Calculated properties

Formula, Symmetry, Case, experimental value, Theory, Remark, Result
Cu2GaLa2, P4/mbm, -, -, r²SCAN, -, density of states within about 0.4 eV of the Fermi energy 0.681 states/eV per atom
MgPtIn, -, "(110) film, about 11 Å thick, with Pb for the outermost In", -, WC, -, work function φ 4.1 eV
SnSi3, Imm2, "(010) surface, 13.2 Å film, hydrogen-capped", -, GGA-PBEsol, -, ionisation energy 4.3 eV
BeCdSi2As4, I-4, "Al substituting for Cd, 1 in 4", -, AM05, doubtful: it includes the strain energy of another functional's geometry, energy of substitution 0.2 eV
Y2Ni3ZnGa4, P-4m2, "neutral Zn-on-Ni antisite (4-fold site), 30-atom cell, from the pure elements", -, r²SCAN+rVV10, doubtful: it includes the strain energy of another functional's geometry, E_form -0.2 eV
Cs2F4O2W(010) surface, C2/m, film 9.2 angstroms in thickness, -, HSE, -, electron affinity 2.8 eV
ordered Si0.25Ge0.75S, C2, -, -, EV93, -, computed Eg 0.7 eV
YScPd, Pnma, "Au substituting for Pd, 1 in 8", -, GGA-PBEsol, -, density of states within about 0.4 eV of the Fermi energy 1.053 states/eV per atom
CuPt4(101) surface, I4/m, film 9.8 angstroms in thickness, -, HSE, -, work function φ 5.1 eV
SnGe4SiN8, F-43m, -, -, DSH, -, computed widest band gap in the vicinity of the Fermi level 3.735 eV; computed occupied-unoccupied gap 3.735 eV
BaCuBSe3, C2/m, -, -, HSE, -, computed minimum direct band gap 1.813 eV
GaNTi6, R-3, -, -, HSE, doubtful: it includes the strain energy of another functional's geometry, formation energy -0.7 eV atom⁻¹
Co2Ga2Ge(10-10) surface, P-3m1, film 10.2 angstroms in thickness, -, r²SCAN, -, E_surf 1.9 J/m2
Mn2SiTa, Fm-3m, "Ge incorporated on the Si sublattice (GeSi), 1 in every 8 substituted", -, GGA-PBEsol, -, density of states within about 0.4 eV of the Fermi energy 0.849 states/eV per atom; spin polarization P close to the Fermi level -42.31 %; net spin magnetisation per cell 7.405 Bohr magnetons; largest local magnetic moment (spin contribution) 0.547 Bohr magnetons
As5Ga2In4P, P1, "Hg incorporated on the In sublattice (HgIn) (site 1 of 4), 1 in every 12 substituted", -, r²SCAN, -, a-axis lattice constant 4.178 angstrom; lattice constant b 8.339 angstrom; unit-cell parameter c 9.431 angstrom; mean distance between the dopant and its 4 nearest neighbours 2.611 angstrom; ΔV_atom/V_atom -0.117 %
HgPo(10-10) surface, P3121, film 13.3 angstroms in thickness, -, HSE, -, computed Eg 0.6 eV
H3Na2Rb, Immm, "neutral Li interstitial (Li(i)), 30-atom supercell", -, r²SCAN, -, maximum atomic displacement in the host lattice 0.720 angstrom
Ca4Cl6O, P63mc, "N incorporated on the O sublattice (NO), 1 in every 4 substituted", -, r²SCAN, -, a-axis lattice constant 9.066 angstrom; unit-cell parameter c 6.869 angstrom; mean distance between the dopant and its 4 nearest neighbours 2.295 angstrom; ΔV_atom/V_atom 0.526 %
AcN4PZn2, I-42m, "As incorporated on the N sublattice (AsN), 1 in every 16 substituted", -, HISS, -, computed widest band gap in the vicinity of the Fermi level 3.275 eV; computed occupied-unoccupied gap 3.275 eV
Ca3Ge3Pt2, P21/m, "neutral missing Ge atom (VGe) (9-fold site), 32-atom cell, chemical potentials of the pure elements", -, HSE, doubtful: it includes the strain energy of another functional's geometry, E_form 1.7 eV
2H beta-GaSe, -, "Ti incorporated on the Ga sublattice (TiGa), 1 in every 16 substituted", -, r²SCAN+D3(BJ), -, net spin magnetisation per cell 1 Bohr magnetons; largest local magnetic moment (spin contribution) 0.787 Bohr magnetons
TaTi2, -, "thin film exposing the (10-11) face, ca. 9 Å thick", -, HSE, -, work function φ 4.7 eV
Mg2Rh(110) surface, I4/mmm, film 4.5 angstroms in thickness, -, rVV10, doubtful: it includes the strain energy of another functional's geometry, E_surf 1.3 J/m2
O4SiZn2-II, -, "C incorporated on the Zn sublattice (CZn), 1 in every 8 substituted", "undoped O4SiZn2 (willemite, R-3): band gap = 5.4 eV", HISS, -, computed widest band gap in the vicinity of the Fermi level 3.737 eV; computed occupied-unoccupied gap 3.737 eV
anatase-type NOTa, -, -, -, SevenNet-l3i5 (machine-learned potential), -, c44 30.37 GPa; Poisson's ratio (Voigt–Reuss–Hill average) 0.381; longitudinal acoustic velocity (polycrystalline average) 5.719 km s⁻¹; transverse wave speed cT in a polycrystalline solid 2.507 km s⁻¹; θD from the mean sound velocity 355.4 K
L12 CrPt3, Pm-3m, "Co substituting for Cr, 1 in 8", -, SCAN+rVV10, doubtful: it includes the strain energy of another functional's geometry, energy of substitution 1.4 eV
AuSb2Sn, I-42d, "neutral Au on the Sb site (AuSb), 32-atom supercell", -, r²SCAN, -, density of states within about 0.4 eV of the Fermi energy 0.431 states/eV per atom
SbTe, P-3m1, "Cr incorporated on the Sb sublattice (CrSb) (site 3 of 3), 1 in every 18 substituted", -, r²SCAN+D3(BJ), "doubtful: the moment doesn't fit the electron count, so bands are partly filled on this k-mesh", net spin magnetisation per cell 3.222 Bohr magnetons; largest local magnetic moment (spin contribution) 3.706 Bohr magnetons
BaI4O12Pd, P1, "Sn incorporated on the I sublattice (SnI) (site 3 of 4), 8.33% Sn doping", undoped BaI4O12Pd (P1): band gap = 1.97 eV (UV-vis diffuse reflectance), DD-RSH-CAM, doubtful, computed widest band gap in the vicinity of the Fermi level 2.804 eV
AgBiSr(001) surface, P4/nmm, film 7.5 angstroms in thickness, -, r²SCAN+D3(BJ), -, ionisation energy 2.4 eV
Li2MgIn, Fm-3m, -, -, r²SCAN, -, formation energy -0.3 eV atom⁻¹
Te4Ti5, I4/m, "neutral missing Te atom (VTe), titanium-rich, 27 atoms/cell", -, revTPSS, doubtful: it includes the strain energy of another functional's geometry, E_form 2.5 eV